Calculated properties

Q: What does r2SCAN+SOC give for conduction-band electrons in TiRhAs in F4̄3m (remark: The undoped crystal's own electrons and holes change the coefficient by 10 μV/K or more up to 10¹⁸ per cm³ at 900 K, and the second set's often at heavier doping and lower temperature too. Those values hang on the gap, and on giving electrons and holes the same relaxation time. r2SCAN usually makes a gap too narrow. HSE06 gives these bands a gap of 1.59 eV)?
A: The Seebeck coefficient at 300 K and a carrier concentration of 1e+18 cm⁻³ is -537 uV/K, the Seebeck coefficient at 300 K and a carrier concentration of 1e+19 cm⁻³ is -340 uV/K, the Seebeck coefficient at 300 K and a carrier concentration of 1e+20 cm⁻³ is -159 uV/K and the Seebeck coefficient at 300 K and a carrier concentration of 1e+21 cm⁻³ is -66 uV/K.

Q: What does HSE06+SOC give for holes in Ta3AlC2 in P63/mmc?
A: The Seebeck coefficient at 300 K and a carrier concentration of 1e+18 cm⁻³ is -19 uV/K, the Seebeck coefficient at 300 K and a carrier concentration of 1e+19 cm⁻³ is -15 uV/K, the Seebeck coefficient at 300 K and a carrier concentration of 1e+20 cm⁻³ is 20 uV/K and the Seebeck coefficient at 300 K and a carrier concentration of 1e+21 cm⁻³ is 37 uV/K.

Q: What does r2SCAN+U give for FePdPt₂O₆ in Cmmm?
A: The root mean square displacement (RMSD) of Fe along the crystallographic a axis at 298 K is 0.093 Å, the root mean square displacement (RMSD) of Fe along the crystallographic b axis at 298 K is 0.074 Å, the 298 K rms displacement ⟨u_c²⟩^(1/2) of iron atoms is 0.072 Å, the root mean square displacement (RMSD) of Pd along the crystallographic a axis at 298 K is 0.053 Å, the root mean square displacement (RMSD) of Pd along the crystallographic b axis at 298 K is 0.052 Å and the 298 K rms displacement ⟨u_c²⟩^(1/2) of palladium atoms is 0.062 Å.

Task: estimate the r2SCAN+U result for ilmenite cobalt titanate.
Answer: Co phonon band center 202 cm⁻¹, Ti phonon band center 321 cm⁻¹ and O phonon band center 439 cm⁻¹

Task: estimate the DFT (r2SCAN) result for BaMg₃(P₂O₇)₂ in P2₁/c (at 300 K).
Answer: upper cut-off frequency enclosing 50% of the integrated spectral thermal conductivity κ(ω) for 100 nm grains 65 cm⁻¹ and upper cut-off frequency enclosing 90% of the integrated spectral thermal conductivity κ(ω) for 100 nm grains 240 cm⁻¹

Q: What does DFT (r2SCAN) give for magnesium dititanate (MgTi₂O₅) in C2/c (at 600 K)?
A: The lattice thermal conductivity is 4.0 W/mK, the isotopically pure lattice thermal conductivity is 4.0 W/mK, the lattice thermal conductivity at a grain size of 100 nm is 3.5 W/mK, the lattice heat diffusivity is 1.1 mm²/s, the CV/V is 3.61 MJ/(m³ K) and the heat-capacity-weighted anharmonic linewidth (% of frequency) is 5.8.

Q: What does r2SCAN+U+rVV10 and HSE06 give for Cs₃Ti₂Br₉ in Cmc2₁?
A: The strongest infrared line wavenumber is 219 cm⁻¹, the IR intensity of the most intense mode is 411 km/mol, the sum of IR intensities is 1935 km/mol and the frequency of the highest polar LO mode is 300 cm⁻¹.

Task: estimate the hybrid DFT (HSE06) result for GaIrSe₃ in Pnma.
Answer: high-frequency dielectric constant ε∞ 7.66, refr. index 2.77, optical anisotropy Δn 0.454, optical reflectivity at photon energies below Eg 0.220 and electronic polarizability volume 20.2 Å³ per formula unit

Q: What does HSE06+SOC give for conduction-band electrons in CsAuSe₃ in C2/c?
A: The Seebeck coefficient at 300 K and a carrier concentration of 1e+18 cm⁻³ is -376 uV/K, the Seebeck coefficient at 300 K and a carrier concentration of 1e+19 cm⁻³ is -190 uV/K, the Seebeck coefficient at 300 K and a carrier concentration of 1e+20 cm⁻³ is -74 uV/K and the Seebeck coefficient at 300 K and a carrier concentration of 1e+21 cm⁻³ is -47 uV/K.

Q: What does DFT (r2SCAN) give for lanthanum dititanate (La₂Ti₂O₇) in C2/m (at 300 K)?
A: The third-order force as a percentage of the second-order force for classical thermal displacements is 16, the four-phonon percentage of the total scattering rate of heat-carrying phonons is 13 and the percent of lattice heat conduction due to interband phonon tunneling is 9.

Task: estimate the r2SCAN+U and HSE06 result for GdVO3 in P-1.
Answer: frequency of the highest polar LO mode 691 cm⁻¹

Task: estimate the DFT (r2SCAN) result for YbPdIn in P-62m.
Answer: mean atomic volume 21.8 Å^3/atom

Task: estimate the r2SCAN+rVV10 result for 6H hexagonal perovskite rubidium magnesium chloride.
Answer: vibrational Helmholtz energy A_vib at 50 K 27 meV atom⁻¹, vibrational Helmholtz energy A_vib at 100 K 22 meV atom⁻¹, vibrational Helmholtz energy A_vib at 200 K -2 meV atom⁻¹, vibrational Helmholtz energy A_vib at 298 K -36 meV atom⁻¹, vibrational Helmholtz energy A_vib at 600 K -184 meV atom⁻¹ and vibrational Helmholtz energy A_vib at 1000 K -441 meV atom⁻¹

Q: What does DFT (r2SCAN) give for Ni2In3 in P-3m1?
A: The one-dimensional rms displacement of Ni atoms at 298 K is 0.088 Å and the one-dimensional rms displacement of In atoms at 298 K is 0.086 Å.

Q: What does r2SCAN+U give for Ga₄V₂O₉ in P3̄c1?
A: The average linear coefficient of thermal expansion (CTE) at 100 K is 2.0 ppm/K, the average linear coefficient of thermal expansion (CTE) at 200 K is 5.0 ppm/K, the average linear coefficient of thermal expansion (CTE) at 300 K is 6.6 ppm/K, the average linear coefficient of thermal expansion (CTE) at 400 K is 7.5 ppm/K, the average linear coefficient of thermal expansion (CTE) at 500 K is 7.9 ppm/K and the average linear coefficient of thermal expansion (CTE) at 700 K is 8.4 ppm/K.

Q: What does DFT (r2SCAN) give for Sr₂Sn₃O₈ in P6₃mc?
A: The C11 is 183 GPa, the C12 is 96.2 GPa, the C13 is 73.3 GPa, the C33 is 134 GPa and the C44 is 17.4 GPa.

Task: estimate the r2SCAN+U result for Sr2Mn2O5 in Pbam.
Answer: mean atomic volume 12.6 Å^3/atom
In the lab, it shows a volume of 12.58 Å³/atom (diffraction).

Task: estimate the HSE06+SOC result for CsSb₂S₄ in P1̄.
Answer: S_undoped(900 K) with DOS scattering -785 uV/K

Task: estimate the r2SCAN+U result for NiPdGaF₆ in C2/c (at 600 K).
Answer: median phonon mean free path for heat conduction 5.8 nm, median heat-carrier speed 1.8 km/s and median phonon scattering time for heat-carrying modes 3.3 ps

Q: What does DFT (r2SCAN) give for SrBi₂O₆ in P3̄1m?
A: The constant-volume specific heat capacity at 298 K is 0.299 kJ/(kg K).

Task: estimate the DFT (r2SCAN) result for tetragonal sodium thiophosphate.
Answer: constant-volume specific heat capacity at 298 K 0.778 kJ/(kg K)

Q: What does HSE06+SOC give for CaMg₂Bi₂ in P3̄m1?
A: The carrier concentration n = p in the undoped material at 300 K is 2.1e+14 cm^-3, the carrier concentration n = p in the undoped material at 600 K is 1.5e+17 cm^-3 and the carrier concentration n = p in the undoped material at 900 K is 1.9e+18 cm^-3.

Task: estimate the r2SCAN+U+rVV10 and HSE06 result for MgCr₂F₁₂ in P1̄.
Answer: frequency of the highest polar LO mode 811 cm⁻¹

Task: estimate the DFT (r2SCAN) result for Rb₂Co₃S₄ in Ibam.
Answer: root mean square displacement (RMSD) of Rb along the crystallographic a axis at 298 K 0.142 Å, root mean square displacement (RMSD) of Rb along the crystallographic b axis at 298 K 0.139 Å, 298 K rms displacement ⟨u_c²⟩^(1/2) of rubidium atoms 0.141 Å, root mean square displacement (RMSD) of Co along the crystallographic a axis at 298 K 0.106 Å, root mean square displacement (RMSD) of Co along the crystallographic b axis at 298 K 0.108 Å and 298 K rms displacement ⟨u_c²⟩^(1/2) of cobalt atoms 0.114 Å